{"formula": "LiRbSe", "sg": "F4̄3m", "xc": "r2SCAN", "static ε_r": 14.1}
{"formula": "Mg2Zn2S3Se", "sg": "P3m1", "xc": "PBEsol", "average volume per atom [Å3/atom]": 21.7}
{"formula": "AgCuO", "sg": "Cmme", "xc": "PBE", "longest Cu–neighbour distance in the first coordination sphere [angstrom]": 1.829}
{"formula": "Zr₂LaKO₆", "sg": "Amm2", "xc": "PBEsol", "remark": "doubtful: it includes the strain energy of another functional's geometry", "E_form [eV/atom]": -3.27}
{"formula": "TaRuRhCo", "sg": "Pmmm", "xc": "PBE", "remark": "without LO-TO splitting", "highest Γ-point phonon frequency [1/cm]": 222}
{"formula": "RhRu₂", "sg": "Cmcm", "case": "uniaxial strain ∥ [100]: -1.6%", "xc": "r2SCAN", "average volume per atom [Å3/atom]": 13.5}
{"formula": "FeCoPdNi", "sg": "Pmmm", "xc": "revPBE", "net magnetization [μB per atom]": 1.38, "experiment": "Fe0.25Co0.25Ni0.25Pd0.25 (alloy, Fm-3m): saturation moment per atom 1.458 μB (50 K, isothermal magnetization curve)"}
{"formula": "Al5P3As2", "sg": "I-4m2", "xc": "LAK", "average volume per atom [Å3/atom]": 21.8}